With PET-OMAD-S+D3(BJ) (machine-learned potential), we obtain for alpha-beryllium dichloride (+3% uniaxial strain along [001]) an energy relative to the unstrained cell of 4.149 meV/atom and a uniaxial stress, positive in tension of 2.130 GPa.

With r2SCAN, we obtain for RbLiTa2O6 [R32] (remark: doubtful) a hole mass (harmonic mean over directions) of 1.857 m_e.

Calculations on lutetium(III) nitride (LuN) [#225] (+0.8% biaxial strain in the (001) plane) with PET-OMat-S (machine-learned potential) yield a volume of 14 Å³ per atom. Measurements on unstrained LuN (Fm-3m) find a volume of 13.53 Å³/atom (diffraction).

Calculations on Sr2Cd4TlIn [R-3m] with PET-OMAD-S (machine-learned potential) yield an elastic constant C44 of 7.86 GPa, a Poisson's ratio (Hill average) of 0.384, a longitudinal speed of sound in a polycrystal of 2.519 km/s, a transverse speed of sound in a polycrystal of 1.092 km/s and an elastic Debye temperature of 124.4 K.

With r2SCAN, we obtain for RuCo$_{2}$Si$_{6}$ [#71] a density of states within about 0.2 eV of the Fermi level of 0.415 states/eV per atom.

With PBEsol, we obtain for TiNbAlC [#164] (+2.4% uniaxial strain along [1-100], other dimensions held) an energy relative to the unstrained cell of 7.912 meV/atom and a uniaxial stress, positive in tension of 7.334 GPa.

Calculations on YCoTeSe [#156] with PET-OMat-S (machine-learned potential) (remark: doubtful: it relaxed to a cell whose proportions differ from the given one's by over 8%) yield a lowest optical phonon at the zone centre (negative if imaginary) of 66.69 cm⁻¹.

Calculations on Mg$_{5}$HgS$_{6}$ [#156] with LDA yield a hole mass (harmonic mean over directions) of 0.414 m_e.

With PET-MAD-S 1.6 (machine-learned potential), we obtain for ZrMoN$_{2}$ [#187] (+1.5% biaxial strain in the (0001) plane) an energy relative to the unstrained cell of 8.230 meV/atom and a mean in-plane stress, positive in tension of 7.810 GPa.

Calculations on Cd$_{2}$ZnTe$_{3}$ [#119] (-3% uniaxial strain along [001], other dimensions held) with PBEsol (remark: without LO-TO splitting) yield a highest zone-center phonon frequency of 181 cm⁻¹.

With SevenNet-l3i5 (machine-learned potential), we obtain for AgCu$_{3}$Ni$_{2}$Sn$_{2}$ [#6] a shear modulus (Hill average) of 24.74 GPa, a Young's modulus (Hill average) of 69.38 GPa, a Poisson's ratio (Hill average) of 0.402, a longitudinal speed of sound in a polycrystal of 4.048 km/s, a transverse speed of sound in a polycrystal of 1.637 km/s and an elastic Debye temperature of 225.3 K.

Calculations on ZnSiN2 [R3m] with r2SCAN yield a mean electron effective mass of 0.25 electron masses.